DFT results

formula; space group; experiment; theory; average volume per atom [Å³/atom]
HgO; P3221; HgO (Imm2): volume = 16.13 Å³/atom (diffraction); r²SCAN+rVV10; 16.0